Within r²SCAN, zb-ZnO:Cd with Cd on 16.7% of cation sites (stress-free, one quasi-random Zn40Cd8O48 cell) (remark: not checked against measurements) is found to have a lattice constant a of 4.634 Å.
In the lab, Nb (Im-3m) shows a = 3.3 Å (body-centred cubic, 300 K, X-ray diffraction). niobium metal was studied in RPBE, where its lattice constant a equals 3.329 Å.